Simulation summary

1. TlCuTiTe3 in P21/m: r2SCAN+rVV10 volume 27.0 Å³/atom
2. VPd3 in No. 221: DFT (r2SCAN) net magnetic moment 0.00 μB/atom
3. LiPbF3 in No. 173: hybrid DFT (HSE06) calculated least direct gap 6.41 eV
4. LiCuMgS2 in No. 11: r2SCANh formation energy -1.20 eV/atom
5. Ba3Ho2O6 in Cmcm: hybrid DFT (HSE06) density 7.17 g/cm³, energy above competing phases 99 meV/atom
6. MgNiAl2 in Cmcm: DFT (r2SCAN) shear modulus 51 GPa, Young's modulus 129 GPa
7. AuMo2S4Br in No. 35: r2SCAN+rVV10 volume 20.9 Å³/atom
8. RbAuBr2 in No. 121: DFT (r2SCAN) electronic permittivity by r2SCAN 3.67
9. LiCoMnO4 in Imma: PBE+U calculated band gap 1.52 eV
10. CsFeO2 in No. 19: DFT (r2SCAN) density 4.95 g/cm³, cohesive energy 4.55 eV/atom
11. NaLiFeO3 in No. 43: r2SCAN+U density 3.78 g/cm³, energy above competing phases 8 meV/atom
12. Al2GeO4(OH)2 in No. 15: G₀W₀@r2SCAN, before the exciton calculated band gap by G0W0, before the exciton 7.83 eV
13. ZnBeSe2 in No. 122: an optimally tuned hybrid (PBE-based, with a spin-orbit correction) calculated excess of the least direct gap over the band gap, by the optimally tuned hybrid 0.00 eV
14. MnPt in No. 141: DFT (r2SCAN) volume 14.8 Å³/atom; vs experimental value: MnPt (P4/mmm): volume = 13.79 Å³/atom (diffraction)
15. Na2AgGdBr6 in No. 5: r2SCAN+rVV10 volume 29.6 Å³/atom
16. NaAs4O6Cl in No. 191: r2SCAN+rVV10 net magnetic moment 0.00 μB/atom
17. Mg3TeO6 in No. 148: DFT (r2SCAN) density 4.47 g/cm³, cohesive energy 4.78 eV/atom; vs experimental value: density = 4.47 g/cm³ (rhombohedral Mg3TeO6 type, X-ray density)
18. CaSiF6 in Fm-3m: DFT-PBE density 2.40 g/cm³, cohesive energy 5.16 eV/atom; vs experimental value: CaSiF6 (phase not stated): density = 2.66 g/cm³ (291 K)
19. TlHg5Cl11 in No. 12: DFT-PBE formation energy -0.71 eV/atom
20. VReCl6 in No. 146: r2SCAN+rVV10 largest atomic moment 2.23 μB, magnetisation 0.00 T, lead of parallel spins over the best other order -123 meV per magnetic atom
21. IrTeBr in No. 156: r2SCAN with spin-orbit coupling spin splitting at the valence edge in r2SCAN 216 meV, spin splitting at the conduction edge in r2SCAN 136 meV, valley splitting of the valence edge in r2SCAN 216 meV
22. CsBaNb2S6 in P-3m1: DFT (r2SCAN) density 4.21 g/cm³, cohesive energy 4.86 eV/atom
23. PbSnS2 in No. 31: hybrid DFT (HSE06) calculated band gap 0.24 eV; vs experimental value: PbSnS2 (Pnma): optical gap = 1.05 eV
24. URu2Sb in No. 194: DFT-PBE volume 19.5 Å³/atom